Computed values

formula & space group & case & experiment & functional & remark & result \\
\hline
CuSe2 (copper diselenide) & #58 & - & formation enthalpy -43.1 kJ/mol (at 298 K, by calorimetry) & MACE-MPA-0 (machine-learned potential) & doubtful: it relaxed to a cell whose proportions differ from the given one's by over 8% & formation enthalpy -0.10 eV atom⁻¹ \\
ordered Cd0.2Hg0.8Te & #22 & substitutional bismuth impurity at the mercury site (site 1 of 2), 1 in 12 & - & PET-OMat-S+D3(BJ) (machine-learned potential) & - & substitution energy 0.68 eV \\
LiCoF4 & #14 & (010) surface plane, 9.6 Å film & - & PBE+U & not the ground state & calculated band-gap energy 1.45 eV \\
ordered W0.5Mo0.5O3 & #38 & 2D sheet, 2 layers & - & LDA & doubtful & work function Φ 8.27 eV \\
PbGe7 & #156 & neutral interstitial germanium, 32-atom cell & - & PBE & - & maximum host-atom displacement 1.890 angstrom \\
ordered In0.8Ga0.2P & #160 & - & - & PBE & without LO-TO splitting & maximum zone-center phonon frequency (no LO-TO splitting) 345 1/cm \\
Si3GeSn2 & Cm & (010) surface, 6.2 Å film, hydrogen-capped & - & r2SCAN & doubtful: it includes the strain energy of another functional's geometry & surface energy referenced to the bulk and molecular H2 0.189 J m⁻² \\
Ge3N4 (germanium(IV) nitride) & #220 & substitutional carbon impurity at the nitrogen site, 1 in 16 & - & PBE+D3(BJ) & - & substitution energy 2.27 eV \\